trirutile-type Li2MoF6 (P42/mnm): theory against experiment

Lattice constant c: calculated: GGA-PBEsol 9.204 Å | expt.: 9.191 Å (diffraction)
Lattice constant a: calculated: GGA-PBEsol 4.659 Å | expt.: 4.686 Å (diffraction)
Volume: calculated: MACE-MPA-0 (machine-learned potential) 11.96 Å³/atom; r2SCAN+U 11.05 Å³/atom; GGA-PBEsol 11.1 Å³/atom; r²SCAN 11.03 Å³/atom; r2SCAN+U+rVV10 10.84 Å³/atom | expt.: 11.21 Å³/atom (diffraction)